DFT results

| Compound | Space group | System | lab value | Method | Remark | Result |
|---|---|---|---|---|---|---|
| Ba3CdO4 | Pm-3m, #221 | - | - | MACE-MPA-0 (machine-learned potential) | doubtful: the cell and its end members may not have kept one structure | mixing energy relative to BaO and CdO in the Fm-3m structure 95.90 meV per atom |
| Sb6SeTe8 | Cm | - | - | r2SCAN+D3(BJ) | - | unit cell dimension a 7.365 angstrom; b lattice parameter 12.76 angstrom; lattice parameter c 10.55 angstrom; β angle of the conventional unit cell 103.4 ° |
| Heusler Co2MnSi(110) slab | Fm-3m, #225 | thickness t = 3.9 Å | - | PBEsol | - | mean nearest-neighbour distance 2.343 angstrom; height difference between the highest and lowest nuclei in the film 2.307 angstrom; smallest interatomic separation 2.328 angstrom |
| GeMgO3 | Cm, #8 | - | GeMgO3 (Pbca): optical gap = 5.68 eV (polycrystal, 295 K, diffuse reflectance) | MS2 | - | calculated largest gap near E_F 0.518 eV; calculated HOMO-LUMO gap 0.518 eV |
| rutile CrO2 | P42/mnm | (100) surface, 6.6 Å film | - | PBE | - | average DOS within approximately ±0.2 eV of the Fermi level 0.398 states/eV per atom; spin polarization around the Fermi energy 99.99 %; largest local magnetic moment (spin contribution) 2.311 μB |
| Cs2I6Sn double perovskite(111) slab | - | thickness t = 6.7 Å | - | r²SCAN | - | surface energy per unit area 0.07 J/m2 |
| TaWO4 | P-6m2 | V substituting for Ta, 1 in 4 | - | r²SCAN | - | average DOS within approximately ±0.4 eV of the Fermi level 0.091 states/eV per atom; spin polarization around the Fermi energy 7.42 %; total spin moment per cell 2.15 μB; largest local magnetic moment (spin contribution) 1.244 μB |
| GaO4ScZn | R3m, #160 | - | - | HSE03 | - | calculated E_g^dir 3.965 eV |
| MoSi6TaW(100) slab | Fmm2, #42 | thickness t = 4.6 Å | - | r²SCAN | - | work function Φ 4.52 eV |
| WAl2 | Cmmm | (100) surface, 3.7 Å film | - | optB88-vdW | - | work function Φ 4.27 eV |
| CuO6Sn5 | P4mm, #99 | substitutional Ga on the Sn site (site 3 of 5), Ga doping level: 10% | - | rev-vdW-DF2 | - | average DOS within approximately ±0.4 eV of the Fermi level 0.174 states/eV per atom |
| CN3Zr4 | C2/m, #12 | - | - | MACE-MPA-0 (machine-learned potential) | - | formation energy from the elements -1.49 eV atom⁻¹ |
| WC-type MoP(11-20) slab | - | thickness t = 6.5 Å | - | PBE | - | surface energy per unit area 2.31 J/m2 |
| InP4Y3 | Pm-3m, #221 | neutral P vacancy (next to 6 Y), cell size N_atoms = 32 | - | PBEsol | - | average DOS within approximately ±0.4 eV of the Fermi level 0.274 states/eV per atom |
| Cd3HgZnTe5 | Cm | - | - | PBE | - | directional harmonic mean hole mass ⟨1/m_h*⟩⁻¹ 0.116 m₀ |
| Hf2ZrTiO8 | Cmm2 | neutral Li interstitial, 24-atom cell | - | PBEsol | - | total spin moment per cell 1 μB; largest local magnetic moment (spin contribution) 0.508 μB |
| S3TeW2 | Pmn21, #31 | 2D sheet, 1-layer-thick film | - | r2SCAN+rVV10 | doubtful: it includes the strain energy of another functional's geometry | formation energy from the elements -0.65 eV atom⁻¹ |
| FeB-type SiTi | - | - | a = 6.55, b = 3.64, c = 4.99 Å (published cell of synthetic SiTi, on the paper's own axes) | PBE | - | unit cell dimension a 6.534 angstrom; b lattice parameter 3.649 angstrom; lattice parameter c 5.007 angstrom |
| AuCd-type IrMo(001) slab | - | thickness t = 19.2 Å | - | r²SCAN | - | surface energy per unit area 2.58 J/m2 |
| CdS2Zn | - | film, in (11-20) orientation,, about 8 Å thick, orientation given in the ordered crystal's axes, with selenium in place of the outermost sulfur | - | PBE | - | ionization potential 6.01 eV |
| KBiS2 | R-3m | (11-20) surface, 10.2 Å film | bulk KBiS2 (alloy, Fm-3m): band gap = 1.23 eV (diffuse reflectance) | HSE06@PBE | - | calculated E_g^dir 1.837 eV |
| As2B3Sb(010) slab | Imm2, #44 | thickness t = 10.5 Å | - | PBEsol | - | surface energy per unit area 1.70 J/m2 |
| Ga2MgO4 | I41/amd, #141 | substitutional Cu on the Mg site, 1-in-4 replacement | - | PBEsol | - | total spin moment per cell 1 μB; largest local magnetic moment (spin contribution) 0.603 μB |
| ZrSSe | P3m1 | neutral S-on-Se antisite (site 1 of 3), 36-atom cell, from the pure elements | - | MACE-MPA-0 (machine-learned potential) | doubtful: it includes the strain energy of another functional's geometry | formation energy E_f -0.40 eV |
| PtSi2Ti(100) slab | Pmn21, #31 | thickness t = 8.0 Å | - | PBE | doubtful: it includes the strain energy of another functional's geometry | surface energy per unit area 1.05 J/m2 |
| SrB6 | Pm-3m | (110) surface, 11.8 Å film | SrB6 (Pm-3m): work function = 2.67 eV (Richardson constant 0.14 A/cm2K2) | SCAN | - | work function Φ 4.92 eV |
| Al8AsIn2P5Sb4 | Cm, #8 | - | - | r²SCAN | - | electron band mass 0.37 m₀ |
| ε-FeSi | - | - | formation enthalpy = -19 kcal/mol (298 K) | PBE | doubtful: it includes the strain energy of another functional's geometry | formation energy from the elements -0.42 eV atom⁻¹ |
| NbP2Ta(11-20) slab | P-6m2, #187 | thickness t = 9.9 Å | - | PBE | - | calculated bandgap 0.00 eV |
| CNb2(100) slab | Pnma, #62 | thickness t = 16.3 Å | - | PBEsol | - | work function Φ 3.34 eV |
| CoF4Na(010) slab | Cmmm, #65 | thickness t = 7.1 Å | - | PBEsol+U | - | largest local magnetic moment (spin contribution) 3.248 μB |
| BrCl3Na4 | Immm, #71 | substitutional Mg on the Na site (site 1 of 3), doped with 25% magnesium and biaxially strained by -0.75% in the (100) plane | - | r²SCAN | doubtful: the moment doesn't fit the electron count, so bands are partly filled on this k-mesh | total spin moment per cell 0.823 μB; largest local magnetic moment (spin contribution) 0.151 μB |